{"formula": "IrZrLa2P2O2", "sg": "P-4m2", "xc": "r²SCAN", "bandwidth of hyperbolic dispersion [eV]": 0.33, "average interband ε₂ between 800 and 2500 nm": 7.2}
{"formula": "Ce(HCO2)3", "sg": "R3m", "xc": "r2SCAN+U", "cell volume per atom [Å³ per atom]": 10.4, "expt.": "volume 10.49 Å³/atom (296 K, diffraction)"}
{"formula": "Mn4ZrSc", "sg": "F-43m", "xc": "r²SCAN", "compression modulus [GPa]": 74}
{"formula": "AlZn4Mg", "sg": "F-43m", "xc": "r²SCAN", "imaginary dielectric function ε2 (interband only) at 3 eV": 7.7, "imaginary dielectric function ε2 (interband only) at 5 eV": 1.5}
{"formula": "Na7Al2Sb5", "sg": "P21/m", "xc": "r2SCAN+rVV10", "11 component of the elastic stiffness tensor in Voigt notation [GPa]": 48.7, "12 component of the elastic stiffness tensor in Voigt notation [GPa]": 17.1, "13 component of the elastic stiffness tensor in Voigt notation [GPa]": 21.2, "22 component of the elastic stiffness tensor in Voigt notation [GPa]": 60.9, "23 component of the elastic stiffness tensor in Voigt notation [GPa]": 11.6, "33 component of the elastic stiffness tensor in Voigt notation [GPa]": 58.8}
{"formula": "Ba2Ag15Ga2", "sg": "R-3m", "xc": "r²SCAN", "L* (CIELAB colour)": 88, "a* (CIELAB colour)": 1, "CIE b*": 6, "C*ab": 6}
{"formula": "Au8Ca", "sg": "I4/mmm", "xc": "r²SCAN", "plasma energy [eV]": 5.99, "root-mean-square Fermi velocity [×10⁵ m/s]": 8.70, "electrical resistivity times electron MFP [×10⁻¹⁶ Ω m²]": 13.0, "minimum plasma frequency [eV]": 5.65, "maximum Drude plasma frequency [eV]": 6.60, "ρλ along the most favorable axis [×10⁻¹⁶ Ω m²]": 11.3}
{"formula": "IrLaSi", "sg": "P63/mmc", "xc": "r²SCAN", "average La Bader charge [e]": 1.59, "average Ir Bader charge [e]": -2.06, "average Si Bader charge [e]": 0.47}
{"formula": "UCdCsI6", "sg": "P312", "xc": "r2SCAN+U", "average electron effective mass [m0]": 1.10}
{"formula": "Cs3B6H12S4Br", "sg": "P63mc", "xc": "r²SCAN", "effective hole mass parallel to the ab plane [m0]": 17, "c-axis hole effective mass [m0]": 9.5}
{"formula": "Pt5Pd4Mg4", "sg": "I4/m", "xc": "r²SCAN", "average QTAIM atomic volume of Mg [Å^3]": 5.2, "average QTAIM atomic volume of Pd [Å^3]": 18.2, "average QTAIM atomic volume of Pt [Å^3]": 21.1}
{"formula": "Tm4Os7Ge6", "sg": "Im-3m", "xc": "r²SCAN", "unscreened Drude plasma frequency ħω_p [eV]": 2.61, "lowest bulk plasmon energy [eV]": 20.53, "αs (opaque sample) [%]": 50, "visible transmittance T_vis at a film thickness of 10 nm [%]": 28, "average interband ε₂ between 800 and 2500 nm": 24}
{"formula": "Ca2CrF8", "sg": "P-1", "xc": "r2SCAN+U shifted to the HSE06 gap", "energy at which direct absorption first reaches 1 per micrometre [eV]": 3.16, "calculated excess of the optical onset over the energy gap [eV]": 0.01, "energy at which direct absorption first reaches 10 per micrometre [eV]": 5.09, "direct-transition absorption coefficient α(589 nm) [per μm]": 0.00, "maximum theoretical PV efficiency for a 0.5-micrometer-thick absorber (direct absorption only) [%]": 1.5}
{"formula": "CdAgRbBr4", "sg": "P21/m", "xc": "HSE", "calculated minimum vertical gap between the valence and conduction bands [eV]": 3.56, "calculated band-gap energy (incl. SOC) [eV]": 3.50}
{"formula": "TaRuRh2", "sg": "P4/mmm", "xc": "r²SCAN", "calculated energy band gap [eV]": 0.00}
{"formula": "ScYC", "sg": "P21/m", "xc": "r2SCAN+rVV10", "compression modulus [GPa]": 71}